First-principles data

formula; space group; case; method; remark; result; measured
half-Heusler HfPtGe; -; uniaxially strained by +1.2% along [001]; rSCAN; -; calculated smallest direct gap 1.550 eV; -
open-framework silicon (Si24); -; under +1.12% shear between [010] and [001]; HSE06; -; "calculated smallest direct gap 1.092 eV; energy relative to the unstrained cell 0.326 meV/atom; shear stress 0.431 GPa"; unstrained Si (Cmcm): smallest direct gap 1.39 eV (powder, optical absorption edge)
NaAg3HfS4; P-43m; -; HSE12s; -; calculated smallest direct gap 3.082 eV; -
trigonal MgCd2S3; P-3m1, no. 164; -; r2SCANh; -; calculated smallest direct gap 2.608 eV; -
rhombohedral aluminium sulfide (Al2S3); R-3, no. 148; -; HSE06; -; calculated smallest direct gap 3.389 eV; Al2S3 (P61): band gap 4.1 eV
triclinic PdPtSn2S8; P-1, no. 2; biaxial ε_∥ = +3.6%, (100) plane; optB88-vdW; -; calculated smallest direct gap 0.862 eV; -
cubic ordered MgTe0.25Se0.75; Pm-3m, no. 221; (111) biaxial strain, ε_∥ = +2%, ε_⊥ = 0; HSE06; -; "calculated smallest direct gap 1.825 eV; energy relative to the unstrained cell 7.836 meV/atom; mean in-plane stress, positive in tension 2.742 GPa"; -
monoclinic tantala (Ta2O5); C2/m, no. 12; -; r²SCAN; doubtful: a label or description may not fit the structure that was computed; calculated smallest direct gap 3.844 eV; Ta2O5 (Amm2): band gap 4.0 eV (powder, diffuse reflectance)
Ti3Si4C7; R3m; -; HSE06; -; calculated smallest direct gap 1.978 eV; -
gamma-gallium selenide; R3m, no. 160; +2% strain along [1-100], no Poisson relaxation; HSE06+D3; -; "calculated smallest direct gap 1.677 eV; energy relative to the unstrained cell 2.182 meV/atom; uniaxial stress, positive in tension 1.920 GPa"; unstrained GaSe (R3m): band gap 2.0 eV
orthorhombic Ba2ZnO3; Immm, no. 71; -; r2SCAN0; -; calculated smallest direct gap 3.069 eV; -
tetragonal Ag2CdSiTe4; I-42m, no. 121; -; PBEsol; -; calculated smallest direct gap 0.229 eV; -
rhombohedral ordered Mg0.5Cd0.5S; R3m, no. 160; external pressure of 6 GPa; LDA; -; calculated smallest direct gap 2.223 eV; -
tetragonal Rb4Sr4AsPBi2; I4mm, no. 107; in the Cs4Sr4AsPBi2 lattice; evGW0@r2SCAN; -; calculated smallest direct gap 1.575 eV; -
magnesium aluminate spinel; -; biaxial ε_∥ = -1%, (110) plane; mBJ; -; calculated smallest direct gap 7.573 eV; -
rhombohedral CaLa2SnO6; R3, no. 146; -; HSE06; -; calculated smallest direct gap 5.755 eV; -
tetragonal Ag2ScBO4; I-4, no. 82; in the Ag2AlBO4 lattice; r²SCAN; -; calculated smallest direct gap 1.724 eV; -
fluorite calcium fluoride; -; -; HISS; -; calculated smallest direct gap 10.89 eV; smallest direct gap 11.7 eV (fluorite, single crystal, Γ15-Γ1 interband transition, above exciton peak, reflection spectra)
tetragonal BaMgAg2Te2F2; P4mm, no. 99; -; AM05; doubtful: the gap is so narrow that the bands may be crossed or inverted; calculated smallest direct gap 0.210 eV; -
HfSn2S5Se; Cm; -; evGW0@PBEsol; -; calculated smallest direct gap 1.735 eV; -
half-Heusler lithium zinc arsenide; F-43m, no. 216; external pressure of 6 GPa; PBEsol+D3(BJ); -; calculated smallest direct gap 1.342 eV; LiZnAs (F-43m) at ambient pressure: band gap 1.51 eV
GaAl2P3; P3m1; at 1 GPa; WC+SOC; -; calculated smallest direct gap 2.071 eV; -
orthorhombic strontium aluminate (SrAl2O4); Ama2, no. 40; -; HSE06; -; calculated smallest direct gap 5.573 eV; SrAl2O4 (P21): band gap 6.5 eV
monoclinic SrOF; C2/m, no. 12; in the CaOF lattice; r2SCAN+D3(BJ); -; calculated smallest direct gap 4.738 eV; -